orthorhombic ordered CaSe0.25Te0.75 (space group #65)
functional: PBEsol
lattice parameter a: 8.772 Å
lattice parameter b: 12.39 Å
c lattice constant: 4.379 Å
ρ_calc: 4.340 g/cm3
mean nearest-neighbour (NN) spacing: 3.063 Å

rhombohedral ordered Cd0.75Zn0.25S0.5Te0.5 (space group #160), -1% equibiaxial strain in (0001)
functional: HSE06
lattice parameter a: 4.281 Å
c lattice constant: 42.77 Å
ρ_calc: 5.299 g/cm3
mean nearest-neighbour (NN) spacing: 2.541 Å
shortest Cd nearest-neighbour distance: 2.529 Å
d_max from Cd to its first coordination shell: 2.831 Å

chalcopyrite CuAlS2 (space group I-42d), +1% biaxial strain in the (001) plane
functional: HSE06
lattice parameter a: 5.384 Å
c lattice constant: 10.34 Å
ρ_calc: 3.427 g/cm3
mean nearest-neighbour (NN) spacing: 2.282 Å
shortest Cu nearest-neighbour distance: 2.341 Å
d_max from Cu to its first coordination shell: 2.341 Å
experimental value: unstrained CuAlS2 (I-42d): a = 5.323 Å, density = 3.45 g/cm³

Sc5Co4Pd (space group P4/mmm)
functional: r2SCAN
lattice parameter a: 3.093 Å
c lattice constant: 16.23 Å
ρ_calc: 6.063 g/cm3
mean nearest-neighbour (NN) spacing: 2.701 Å
shortest Pd nearest-neighbour distance: 2.857 Å
d_max from Pd to its first coordination shell: 3.384 Å

triclinic BeLi2SiTe4 (space group #1), +3% equibiaxial strain in (001)
functional: PBEsol
lattice parameter a: 7.462 Å
lattice parameter b: 7.546 Å
c lattice constant: 8.655 Å
ρ_calc: 3.988 g/cm3
mean nearest-neighbour (NN) spacing: 2.466 Å
shortest Be nearest-neighbour distance: 2.260 Å

Cr8Al (space group I4/mmm), +0.5% uniaxial strain along [001]
functional: r2SCAN
lattice parameter a: 8.556 Å
c lattice constant: 2.843 Å
ρ_calc: 7.067 g/cm3
mean nearest-neighbour (NN) spacing: 2.408 Å
shortest Cr nearest-neighbour distance: 2.319 Å
d_max from Cr to its first coordination shell: 2.983 Å

tetragonal FeNb4Ta3 (space group #123), ISPIN = 1
functional: PBEsol
lattice parameter a: 3.206 Å
c lattice constant: 12.91 Å
ρ_calc: 12.14 g/cm3
mean nearest-neighbour (NN) spacing: 2.761 Å

HfFeBC (space group P4/nmm), +3% biaxial strain in the (001) plane
functional: PBEsol
remark: not the ground state
lattice parameter a: 3.388 Å
c lattice constant: 7.490 Å
ρ_calc: 9.934 g/cm3
mean nearest-neighbour (NN) spacing: 1.832 Å
shortest Hf nearest-neighbour distance: 2.162 Å
d_max from Hf to its first coordination shell: 2.404 Å